Computed values

Within PBE, monoclinic GaAl₅As₂P₄ (space group Cm) is found to have a density of states N(E) averaged over approximately EF ± 0.4 eV of 0.232 states/eV per atom and an enthalpy of mixing ΔH_mix from the C2/m end members GaAl₅As₆ and GaAl₅P₆ of 6.818 meV atom⁻¹.

Within PBE, MgZnH4Se2O10 (space group P-1) (remark: doubtful) is found to have an orientationally averaged effective hole mass (harmonic average) of 2.686 mₑ.

Within PET-OMat-S (machine-learned potential), monoclinic La₂FeO₂S₂ (space group C2/m) is found to have a mean atomic volume of 19.0 A^3/atom.

Within PBEsol, orthorhombic TiPdCdZn (space group Pmm2) is found to have a compression modulus of 126 GPa.

Within r2SCAN, an α-PbO2-type SnO₂(100) slab (space group Pbcn) (7.1 Å thick layer) is found to have a VBM depth below vacuum of 8.30 eV. When SnO2 (rutile, P42/mnm) is measured, the ionisation energy is 8.5 eV.

Within PBE, a WC-type VN(112̄0) slab (space group P6̄m2) (4.1 Å thick layer) is found to have a density of states N(E) averaged over approximately EF ± 0.2 eV of 1.016 states/eV per atom.

orthorhombic WTa₂Al₉ (space group Fmmm) was studied in EAM (force field), where its mean atomic volume equals 17.2 A^3/atom.

Within HSE06@PBE, a β-Ga₂O₃(100) slab (space group C2/m) (6.0 Å thick layer) is found to have a VBM depth below vacuum of 8.41 eV.